Relaxed structures from a DFT study of P on Ca's site in CaF2 (Fm-3m)

They can include metastable forms and reference structures, such as a clean host or a free molecule. Learned potentials proposed many of the starting structures, and made any amorphous part.

A periodic cell (Ca19F40P, charge +1), relaxed in DD-RSH-CAM:
60
Lattice="-2.7192 5.4383 8.1575 8.1575 5.4383 2.7192 -8.1575 5.4383 -2.7192" pbc="T T T"
F -4.017 4.048 -1.326
F -6.545 7.087 -1.038
Ca -2.823 8.029 -0.113
Ca -5.467 5.458 0.019
Ca 0.022 5.452 0.014
Ca -2.757 2.802 0.141
F -1 9.86 0.634
F 1.289 4.149 1.334
F -1.31 7.029 1.289
F -3.863 9.512 1.345
F 3.94 4.048 1.355
F -4.114 4.119 1.365
F -1.387 4.223 1.442
F 1.472 6.746 1.384
F -4.092 6.801 1.422
F 1.479 9.415 1.403
F -6.824 6.835 1.49
Ca 2.773 5.396 2.727
Ca 0.134 8.119 2.709
Ca -2.799 10.993 2.734
Ca 0.024 2.761 2.769
Ca -2.733 5.486 2.759
Ca -5.446 8.143 2.757
F -1.383 9.515 3.773
F -1.305 6.808 3.978
F 1.46 4.116 4.109
F 1.384 6.815 4.064
F 4.016 6.823 4.087
F -7.015 9.49 4.092
F -4.138 9.545 4.062
F 1.318 9.544 4.102
F -4.141 12.235 4.053
F -1.403 12.208 4.118
F 6.699 6.927 4.186
F -1.332 4.074 4.295
F -4.056 6.81 4.26
Ca -2.601 8.262 5.297
Ca 0.064 5.536 5.376
Ca 2.682 8.187 5.438
Ca -5.498 10.819 5.417
Ca 0.008 10.945 5.439
Ca -2.821 13.493 5.377
F -1.307 6.926 6.628
F 4.098 9.535 6.685
F -1.385 9.664 6.685
F 1.363 6.776 6.785
F -4.025 9.149 6.827
F 1.309 9.489 6.782
F -4.058 11.951 6.753
F -6.769 12.149 6.754
F -1.339 12.478 6.838
F 1.388 12.195 6.856
F -3.773 6.037 7.125
F -2.098 15.304 7.104
P -2.709 5.455 8.141
Ca 2.66 10.721 8.096
Ca -0.063 8.144 8.164
Ca 0.138 13.493 8.297
F 3.705 9.07 9.166
F 1.598 12.193 9.562

A periodic cell (Ca19F40P, atomic moments summing to 0.6 μB), relaxed in r2SCAN with forces of up to 0.14 eV/Å left:
60
Lattice="-2.7192 5.4383 8.1575 8.1575 5.4383 2.7192 -8.1575 5.4383 -2.7192" pbc="T T T"
F -6.813 6.323 -1.807
F -4.189 6.796 -1.363
Ca -2.658 2.676 0.006
Ca -5.377 5.339 0.03
Ca -0.023 5.442 0.008
Ca -2.736 8.158 0.002
F -6.806 6.811 1.185
F -1.374 6.744 1.321
F -4.099 6.769 1.344
F -4.164 9.494 1.343
F 1.355 3.832 1.389
F -4.045 4.04 1.352
F -1.359 4.089 1.43
F 1.346 6.637 1.359
F 4.05 6.754 1.387
F -1.561 9.326 1.537
F 1.577 9.243 1.589
Ca 2.711 5.392 2.716
Ca -2.733 5.455 2.715
Ca -0.029 8.146 2.718
Ca -5.469 8.154 2.69
Ca -2.717 10.851 2.703
Ca -0.106 2.78 2.822
F -4.085 6.806 3.999
F -1.37 6.778 4.005
F 1.304 4.113 4.093
F 1.381 6.822 4.064
F 4.098 6.768 4.068
F -6.915 9.503 4.069
F -4.138 9.519 4.057
F -1.355 9.541 4.142
F -4.082 12.216 4.061
F -1.394 12.243 4.123
F 6.847 6.835 4.158
F 1.358 9.551 4.152
F -1.388 4.091 4.291
F -9.54 10.003 4.535
Ca 0.04 5.552 5.42
Ca -2.742 8.193 5.409
Ca 2.741 8.156 5.412
Ca -5.455 10.858 5.437
Ca 0.003 10.915 5.43
Ca -2.835 13.55 5.412
P -10.7 10.881 5.457
F -4.235 6.976 6.602
F -1.158 7.095 6.569
F 1.441 6.799 6.799
F -6.699 9.494 6.797
F 1.4 9.538 6.782
F 4.083 9.512 6.761
F -4.034 9.565 6.814
F -1.316 9.706 6.848
F -4.137 12.216 6.783
F 1.359 12.234 6.768
F -1.385 12.476 6.818
Ca 0.069 8.227 8.077
Ca 2.759 10.885 8.157
Ca 0.063 13.532 8.246
F 1.374 9.525 9.496
F 4.089 9.47 9.474

A periodic cell (Ca19F40P, atomic moments summing to 0.6 μB), relaxed in r2SCAN with forces of up to 0.14 eV/Å left:
60
Lattice="-2.7192 5.4383 8.1575 8.1575 5.4383 2.7192 -8.1575 5.4383 -2.7192" pbc="T T T"
F -6.808 6.844 -1.317
F -4.093 6.79 -1.338
Ca -2.782 2.783 -0.088
Ca -5.479 5.429 0
Ca -2.788 8.088 0.081
F -1.335 3.839 1.339
F -1.403 6.609 1.309
F 1.315 6.75 1.343
F -4.078 4.081 1.389
F 1.417 4.099 1.375
F -6.803 6.803 1.396
F -4.119 6.777 1.375
F 3.98 6.821 1.361
F -4.16 9.516 1.358
F -1.561 9.22 1.589
F 1.516 9.338 1.556
Ca 0.115 2.765 2.745
Ca -2.722 5.4 2.728
P 7.98 5.434 2.701
Ca 2.736 5.457 2.721
Ca 0.023 8.122 2.749
Ca -5.46 8.159 2.745
Ca -2.759 10.763 2.737
F 6.821 6.312 3.622
F -1.331 12.224 3.866
F -1.325 4.071 4.035
F -4.077 6.764 4.006
F -1.364 6.774 4.015
F -9.566 9.479 3.999
F 1.363 4.099 4.096
F 1.419 6.796 4.1
F 4.196 6.812 4.088
F -6.817 9.547 4.089
F -4.101 9.493 4.094
F -4.023 12.202 4.065
F -1.349 9.537 4.152
F 1.366 9.509 4.158
Ca -2.613 13.535 5.335
Ca -2.69 8.169 5.439
Ca -5.43 10.923 5.442
Ca 0.014 10.86 5.443
Ca -0.002 5.463 5.454
Ca 2.75 8.161 5.468
F -1.158 6.989 6.621
F -4.296 7.072 6.569
F -1.361 12.226 6.727
F 1.445 6.821 6.815
F 1.38 9.546 6.813
F -6.769 9.561 6.771
F -1.346 9.57 6.837
F -4.066 9.678 6.799
F 1.326 12.275 6.805
F -4.074 12.483 6.769
F 4.087 9.504 6.972
Ca -2.696 10.873 8.15
Ca 2.657 10.976 8.127
Ca 0.017 8.157 8.155
Ca -0.061 13.638 8.151
F 1.47 9.519 9.521
F 4.094 9.992 9.964
